{"compound": "La4SnSe3", "space_group": "I4/mmm", "system": "-2.25% uniaxial strain along [110]", "method": "PET-OMat-S (machine-learned potential)", "cell volume per atom [Å3/atom]": 30.1}
{"compound": "La2Ir4GeSi3", "space_group": "P-4m2", "system": "-3.6% biaxial strain in the (001) plane", "method": "DFT-r2SCAN", "cell volume per atom [Å3/atom]": 17.3}
{"compound": "monoclinic TiNiCu2", "space_group": "P2_1/m, no. 11", "system": "+1% biaxial strain parallel to (001)", "method": "DFT-r2SCAN", "cell volume per atom [Å3/atom]": 12.5}
{"compound": "orthorhombic InGa3Al2N6", "space_group": "C222, no. 21", "system": "-3% biaxial strain parallel to (001)", "method": "DFT-PBEsol", "cell volume per atom [Å3/atom]": 11.3}
{"compound": "rhombohedral TaV3O8", "space_group": "R-3, no. 148", "method": "DFT-PBEsol", "cell volume per atom [Å3/atom]": 9.4}
{"compound": "Yb4As2O", "space_group": "I4/mmm", "method": "MACE-MPA-0 (machine-learned potential)", "cell volume per atom [Å3/atom]": 21.9}
{"compound": "rhombohedral AlB4NP4", "space_group": "R3m, no. 160", "method": "SCAN+rVV10", "cell volume per atom [Å3/atom]": 11.9}
{"compound": "orthorhombic RuNiCu", "space_group": "Imm2, no. 44", "system": "at 7.5 gigapascals", "method": "PET-MAD-S 1.6 (machine-learned potential)", "cell volume per atom [Å3/atom]": 11.5}
{"compound": "monoclinic Al5P2AsSb2", "space_group": "Cc, no. 9", "method": "DFT-r2SCAN", "cell volume per atom [Å3/atom]": 24.2}
{"compound": "trigonal AsTe2", "space_group": "P-3m1, no. 164", "method": "DFT-r2SCAN", "cell volume per atom [Å3/atom]": 28.0}
{"compound": "hexagonal Ag2B", "space_group": "P6_3/mmc, no. 194", "method": "DFT-r2SCAN", "cell volume per atom [Å3/atom]": 14.2}
{"compound": "Ni2Mo2Si3Ge", "space_group": "P4mm", "method": "DFT-r2SCAN", "cell volume per atom [Å3/atom]": 12.9}
{"compound": "monoclinic Ru7In3", "space_group": "C2/m, no. 12", "method": "PET-OMAD-S (machine-learned potential)", "cell volume per atom [Å3/atom]": 15.2}
{"compound": "monoclinic InGa3AlSb5", "space_group": "Cm, no. 8", "system": "-1.5% uniaxial strain parallel to [1-100]", "method": "DFT-r2SCAN", "cell volume per atom [Å3/atom]": 30.0}
{"compound": "tetragonal TaRhAuZn", "space_group": "I-4m2, no. 119", "method": "BEEF-vdW", "cell volume per atom [Å3/atom]": 16.0}
{"compound": "rhombohedral Hg7Se5Te2", "space_group": "R3m, no. 160", "system": "-0.75% biaxial strain parallel to (0001)", "method": "DFT-PBEsol", "cell volume per atom [Å3/atom]": 30.3}
{"compound": "orthorhombic Y4GeBiSe2", "space_group": "Imma, no. 74", "system": "Imma-ordered, unlike-pair fraction 62%", "method": "DFT-r2SCAN", "cell volume per atom [Å3/atom]": 26.6}
{"compound": "cubic TiTaFeCo", "space_group": "F-43m, no. 216", "system": "-2% biaxial strain parallel to (001)", "method": "DFT-PBEsol", "cell volume per atom [Å3/atom]": 13.0}
{"compound": "tetragonal Cd2OSe", "space_group": "I-42d, no. 122", "method": "DFT-r2SCAN", "cell volume per atom [Å3/atom]": 21.8}
{"compound": "orthorhombic Pd6Cu2Zn", "space_group": "Fmmm, no. 69", "method": "HSE12s", "cell volume per atom [Å3/atom]": 14.2}
{"compound": "tetragonal PbCdF4", "space_group": "P4/mmm, no. 123", "method": "DFT-PBEsol", "cell volume per atom [Å3/atom]": 14.9}
{"compound": "tetragonal MoNi4", "space_group": "I4/m, no. 87", "system": "+1.5% uniaxial strain parallel to [110]", "method": "DFT-r2SCAN", "cell volume per atom [Å3/atom]": 11.4, "measured": "unstrained MoNi4 (I4/m): volume = 11.66 Å³/atom (diffraction)"}
{"compound": "orthorhombic TaNb3Ni8Cu4", "space_group": "Fmm2, no. 42", "method": "DFT-PBEsol", "cell volume per atom [Å3/atom]": 12.2}
{"compound": "tetragonal Fe5Co2Pt2Ni", "space_group": "P4mm, no. 99", "method": "SevenNet-l3i5 (machine-learned potential)", "cell volume per atom [Å3/atom]": 12.3}